Formula & Space group & Case & Functional & Remark & Result & experiment \\
\hline
ScTe & P6$_{3}$/mmc & -1% biaxial strain parallel to (0001) & MACE-MPA-0 (machine-learned potential) & - & V/N 25 Å³/atom & unstrained ScTe (P63/mmc): volume 24.71 Å³/atom (293 K, diffraction) \\
Pb5SO8 & P21/c & - & PBEsol & - & V/N 18 Å³/atom & volume 17.52 Å³/atom (diffraction) \\
C$_{10}$H$_{8}$N$_{2}$ & P2$_{1}$/c & external pressure of 3 GPa & BEEF-vdW & doubtful & hole effective mass (harmonic mean over directions) 3.473 m₀ & - \\
luzonite AsCu$_{3}$S$_{4}$ & - & external pressure of 1.5 GPa & PBEsol & - & reflectance (589 nm) 32.26 %; refractive index n (λ = 589 nm) 3.312; extinction coefficient at 589 nm 0.981; refractive index n (λ = 193 nm) 2.541; extinction coefficient at 193 nm 1.609 & AsCu3S4 (enargite, Pmn21) at ambient pressure: refractive index 2.93 (middle principal value) \\
Ge$_{2}$LuO$_{7}$Sc & C2 & - & HSEsol & - & m$_{e}$* 0.43 m₀ & - \\
Ni$_{3}$Pu & Pm-3m & - & SevenNet-l3i5 (machine-learned potential) & without LO-TO splitting & ω$_{max}$(Γ) 228 cm^-1 & - \\
Ca$_{2}$MnO$_{4}$ & I4/mmm & - & PBEsol & not the ground state & formation energy -2.6 eV atom⁻¹ & - \\
Ba2MnTeO6 & P4/mmm & - & r2SCAN & - & formation energy -2.2 eV atom⁻¹ & - \\
CoGe$_{2}$Ni & P2$_{1}$/m & - & HSE06 & - & V/N 13 Å³/atom & - \\
Ti5CrMn6 & Immm & -3% uniaxial strain along [010] & PBEsol & - & density of states within about 0.4 eV of the Fermi energy 0.915 states/eV per atom; energy relative to the unstrained structure 12.86 meV per atom; uniaxial stress (+ tensile, − compressive) -10.99 GPa & - \\
CaMg$_{2}$S$_{3}$ & C2/c & - & PBEsol & - & formation energy -1.7 eV atom⁻¹ & - \\
SrIr3In2 & P6/mmm & - & SevenNet-0 (machine-learned potential) & - & bulk modulus K 118 GPa & - \\
C$_{5}$Si$_{2}$Ti$_{2}$W & P3m1 & - & PET-OMat-S (machine-learned potential) & - & bulk modulus K 179 GPa & - \\
Ge$_{3}$Ni$_{5}$Pd & Amm2 & - & PBEsol & - & V/N 12 Å³/atom & - \\
Ni$_{8}$W & I4/mmm & - & mTASK & - & density of states within about 0.2 eV of the Fermi energy 1.134 states/eV per atom & - \\
Au2SnSb & P4/mmm & +1.6% uniaxial strain along [110] & PBEsol & - & density of states within about 0.2 eV of the Fermi energy 0.447 states/eV per atom; average v$_{F}$ 11.30 10⁵ m/s; energy relative to the unstrained structure 3.102 meV per atom; uniaxial stress (+ tensile, − compressive) 2.635 GPa & - \\
SnC2N2Se2 & P-1 & at 2 GPa & HSE06 & - & calculated band gap 2.8 eV & - \\
Be$_{3}$MgSe$_{4}$ & P-43m & +1.5% biaxial strain parallel to (001) & B1WC & - & V/N 19 Å³/atom & - \\
O$_{12}$V$_{2}$W$_{3}$ & Pbcn & - & PBEsol & - & magnetization M 0.2 Bohr magnetons per atom & - \\
ordered NiSi$_{0.5}$Ge$_{0.5}$ & Fm-3m & - & r2SCAN & - & lattice parameter along the a axis 5.737 Å; ρ 7.671 g/cm^3; mean nearest-neighbor separation 2.484 Å; minimum first-shell coordination distance d$_{min}$ of Si 2.484 Å; first-shell Si bond distance (max.) 2.484 Å & - \\
Y3ScO6 & R-3 & +0.75% biaxial strain in the (10-10) plane & DD-r2SCANH & - & calculated minimum direct band gap 7.095 eV & - \\
AlKO$_{4}$Si & I-4 & -1% biaxial strain parallel to (001) & mBEEF & - & m$_{e}$* 0.54 m₀ & - \\
Sc5Ag4Cd & P4/mmm & - & optB86b-vdW & - & density of states within about 0.2 eV of the Fermi energy 0.921 states/eV per atom & - \\
Ir4CuAuZn6 & C2/m & C2/m order & PBEsol & - & calculated band gap 0.0 eV & - \\